1. CuAl2-type CrSb2 (space group I4/mcm), neutral Sb-on-Cr antisite, 24-atom cell: AM05 DOS within ~0.4 eV of EF 0.667 states/eV per atom, electron spin polarization in an energy window around EF 16.02 %, net spin magnetization integrated over the cell 12.33 μ_B, largest single-site spin moment (m_max) 2.362 μ_B
2. YScCl6 (space group R3), 2D sheet, number of layers: 1: PBE+D3(BJ) mean nearest-neighbour distance 2.514 Å, geometric thickness (center to center of the outermost atoms) 2.901 Å, a-axis length 6.576 Å
3. LaRu3Si2 (space group P6/mmm), Ba_La, site fraction 1/9: r2SCAN (remark: doubtful) energy of substitution 1.60 eV
4. Sr2PdO3, (001)-cut slab, ~13 Å thick, outermost Sr replaced by Ba: rev-vdW-DF2 ionisation energy 2.38 eV
5. MgZnO2 (space group R-3m): HSE06 calculated largest spacing between adjacent energy levels near the Fermi level 4.459 eV, calculated gap between the highest occupied and lowest unoccupied levels 4.459 eV; vs experimental value: Mg0.5Zn0.5O (alloy): band gap = 4.5 eV (film, metastable solid solution)
6. TaNbO5 (space group Pmn21): PBE formation enthalpy -2.78 eV atom⁻¹
7. Au2Ag7In3 (space group Amm2): PET-MAD-S 1.6 (machine-learned potential) ΘD (elastic) 168.2 K
8. HfSiC2 (space group P3m1): PET-OMat-S (machine-learned potential) (remark: doubtful: the cell is unstable against strain in DFT) G_VRH 38.53 GPa, Hill-averaged Young's modulus 107.1 GPa, elastic tensor component C11 281.3 GPa, elastic tensor component C12 97.21 GPa, elastic tensor component C13 87.05 GPa, elastic tensor component C33 356.7 GPa
9. Ga3Al5N8 (space group Cm), Ge_Ga (site 1 of 3), site fraction 1/6: PET-MAD-S 1.6 (machine-learned potential) energy of substitution 0.68 eV
10. MnFe2Co2 (space group C2/m): PBE magnetic moment per atom 2.29 Bohr magnetons per atom
11. TaSiC2 (space group P3m1), N_C (site 1 of 6), site fraction 1/24: MACE-MPA-0 (machine-learned potential) energy of substitution -0.95 eV
12. ScAlO3 (space group R3c): PBE+rVV10L (remark: doubtful) average electron effective mass 2.76 m₀
13. Li2TaNbO6 (space group C2/m): SevenNet-0 (machine-learned potential) average volume per atom 12.5 Å³ per atom
14. hexagonal WSi2: PBEsol average volume per atom 13.3 Å³ per atom; vs experimental value: WSi2 (I4/mmm): volume = 13.48 Å³/atom (diffraction)
15. GaAl5Sb6 (space group P3m1), Li_i^×, pure-element reservoirs, 36-atom supercell: PET-OMat-S (machine-learned potential) defect formation enthalpy ΔHf -0.21 eV
16. Ge2SSe (space group R3m): LDA calculated largest spacing between adjacent energy levels near the Fermi level 0.263 eV, calculated gap between the highest occupied and lowest unoccupied levels 0.263 eV; vs experimental value: Ge2SSe (alloy, Pnma): band gap = 1.38 eV (polarised absorption and photoreflectance)
17. Ga5Al2As7 (space group Cm), As_i^×, 42-site supercell: LDA (remark: doubtful) net spin magnetization integrated over the cell 0.333 μ_B, largest single-site spin moment (m_max) 0.110 μ_B
18. Li2Sn5 (space group P4/mbm): LDA (remark: doubtful) DOS within ~0.4 eV of EF 0.349 states/eV per atom
19. Cu3AgI4 (space group P-43m): PBEsol bulk modulus B0 45 GPa
20. MoSeS (space group P-3m1), sheet, 4 layers: HSE06@PBE ionisation energy 5.50 eV
21. InAlSb2(11-20) (space group P3m1), d_slab = 4.5 Å: HSE06@PBE ionisation energy 5.48 eV
22. Si7Ge (space group P-43m): PET-OMAD-S (machine-learned potential) highest Γ-point phonon frequency of the simulation cell 494.4 cm-1, mixing enthalpy (reference states: Ge and Si, both in space group Fd-3m) 4.167 meV per atom
23. NbVP2 (space group Imm2), (010) surface, 8.2 Å film: PBE γ_surf 2.63 J/m2
24. FeNiB2(100) (space group Pmn21), d_slab = 9.2 Å: WC (remark: doubtful) work function 5.18 eV
25. HfWO4(010) (space group Pmn21), d_slab = 9.8 Å: r2SCAN work function 5.07 eV
26. Al6SbAs5 (space group P31m), V_As^× (site 2 of 2), 36-site supercell: HSE06 calculated gap between the highest occupied and lowest unoccupied levels 0.000 eV, largest single-site spin moment (m_max) 0.111 μ_B
27. orthorhombic CoTe2 (space group Pnnm), (010) surface, 12.6 Å film: PBEsol work function 4.83 eV
28. Li4SbVO6 (space group C2), Vac_O^× (site 2 of 3), 36-site supercell: PBE mean radial displacement of the defect's first coordination shell (positive outward) 0.093 Å, largest host-atom relaxation distance 0.309 Å
29. MnBiSbTe4 (space group R3m), 2D sheet, thickness of 2 layers: PBE+D3(BJ) magnetic moment per atom 0.71 Bohr magnetons per atom
30. NaAgO2(100) (space group C2/m), d_slab = 5.6 Å: MACE-MPA-0 (machine-learned potential) γ_surf 0.24 J/m2
31. SnCrO4 (space group Cmmm): LDA DOS within ~0.4 eV of EF 0.313 states/eV per atom, electron spin polarization in an energy window around EF 99.93 %, largest single-site spin moment (m_max) 1.984 μ_B
32. In6P5As (space group C222), Ge_P (site 1 of 3), 10% Ge-doped: PBE (remark: doubtful) net spin magnetization integrated over the cell 0.019 μ_B, largest single-site spin moment (m_max) 0.002 μ_B